Calculated properties

* BiAlPd4Y4 (P4/m, no. 83): PW91 formation energy per atom -0.91 eV/atom
* Cu3Al (Pmmm): LDA (remark: doubtful: it includes the strain energy of another functional's geometry) formation energy per atom -0.16 eV/atom; vs expt.: Cu3Al (phase not stated): formation enthalpy = -16.8 kcal/mol (298 K)
* indium oxide (R3m, no. 160): PBE+D3 formation energy per atom -1.50 eV/atom; vs expt.: In2O3 (Ia-3): formation enthalpy = -925.8 kJ/mol (298 K, Kubaschewski thermochemical tables)
* ZnPb6Se7 (R-3m, no. 166): LDA (remark: doubtful: it includes the strain energy of another functional's geometry) formation energy per atom -0.47 eV/atom